HSE06 hybrid DFT gives Ca substituting for K in K2Ag2TiSe4 (C222) (1 in 8) a lattice parameter a of 6.188 Å, a b-axis lattice constant of 13.59 Å, a unit-cell parameter c of 6.139 Å, a mean distance between the dopant and its 18 nearest neighbours of 3.919 Å and a relative change in mean atomic volume of -0.313 %. r2SCAN+D4 predicts that the (100) surface plane of tetragonal Cs2TeCl4Br2 (I4/mmm) (d_slab = 7.5 Å) has a calculated smallest valence-to-conduction band gap at the same k-point of 2.994 eV. HISS+SOC gives the (010) surface of Sr2Cu2HfSe5 (C2/m) (4.0 Å film) an EA of 2.9 eV. PBEsol+D3(BJ) gives orthorhombic LaSO (Cmce) a calculated E_g of 1.4 eV. Measurements on LaSO (Cmce) find an optical gap of 2.56 eV (the onset of absorption within the sulphur pairs, at an unstated temperature, by diffuse reflectance, on a powder). HSE06 hybrid DFT gives the (110) surface plane of tetragonal Y4ScAg5 (P4/mmm) (d_slab = 7.4 Å) a calculated E_g of 0.0 eV. DFT-LDA gives rhombohedral BaPdGe2 (R-3m) an electronic density of states near the Fermi level (within about 0.2 eV) of 0.363 states/eV per atom and an average band velocity magnitude at E_F of 5.564 10⁵ m/s. HSE06 hybrid DFT gives the (11-20) surface plane of rhombohedral Ti (R-3m) (d_slab = 5.8 Å) a vacuum work function of 3.3 eV. In the lab, Ti (hcp, P63/mmc) shows a work function of 4.17 eV (298.15 K). HISS gives the (001) surface plane of monoclinic ScGaO3 (C2/c) (d_slab = 7.9 Å) an EA of 2.4 eV. DFT-LDA gives a slab cut parallel to the (111) plane of Nb (~11 Å thick) an electronic density of states near the Fermi level (within about 0.2 eV) of 0.884 states/eV per atom. r2SCAN meta-GGA gives the Nb_{Ta} defect (site 2 of 3) in tetragonal Ta6Mo (I4/mmm) (substitution level 1/30) an electronic density of states near the Fermi level (within about 0.4 eV) of 1.131 states/eV per atom. DFT (PBEsol) gives tetragonal Y2IrPdC (P4/mmm) an electronic density of states near the Fermi level (within about 0.4 eV) of 0.417 states/eV per atom. HSE06 hybrid DFT gives the (10-10) surface plane of trigonal FrRb2Br3 (P-3m1) (d_slab = 12.8 Å) an ionisation energy of 5.6 eV.